- cubic Cu (Fm$\bar{3}$m), -2.4% biaxial strain in the (001) plane: MACE-MPA-0 (machine-learned potential) V/N 12 Å3/atom [experiment: unstrained Cu (Fm-3m): volume = 11.81 Å³/atom (diffraction)]
- trigonal Mg$_{3}$Sb$_{2}$ (P$\bar{3}$m1), at 3 GPa: PBE+D4 V/N 25 Å3/atom [experiment: Mg3Sb2 (P-3m1) at ambient pressure: volume = 26.18 Å³/atom (diffraction)]
- Cr3Si-type Ta$_{3}$Si: DFT (PBEsol) V/N 16 Å3/atom
- delta-Ni$_{2}$Al$_{3}$, at 4 GPa: DFT (PBE) V/N 13 Å3/atom
- Ge5Si (P3m1): GFN1-xTB (tight binding) V/N 24 Å3/atom
- hexagonal MgSrSi (P$\bar{6}$m2): PBE+D3(BJ) V/N 27 Å3/atom
- tetragonal CuMo (P4/mmm): r2SCAN+SOC V/N 14 Å3/atom
- hexagonal Cu$_{2}$La (P6/mmm), at 10 GPa: r2SCAN meta-GGA V/N 18 Å3/atom [experiment: Cu2La (P6/mmm) at ambient pressure: volume = 20.81 Å³/atom (diffraction)]
- frankdicksonite (BaF$_{2}$), at 2.5 GPa: PET-OMAD-S (machine-learned potential) V/N 19 Å3/atom [experiment: BaF2 (Fm-3m) at ambient pressure: volume = 19.86 Å³/atom (diffraction)]
- cubic Al$_{3}$Rh (Pm$\bar{3}$m): DFT (PBEsol) V/N 14 Å3/atom
- tetragonal ordered Hf$_{0.5}$Zr$_{0.5}$C (P4/nmm): DFT (PBEsol) V/N 12 Å3/atom
- B2 AlRh (Pm$\bar{3}$m), at 1.5 GPa: DFT (PBEsol) V/N 13 Å3/atom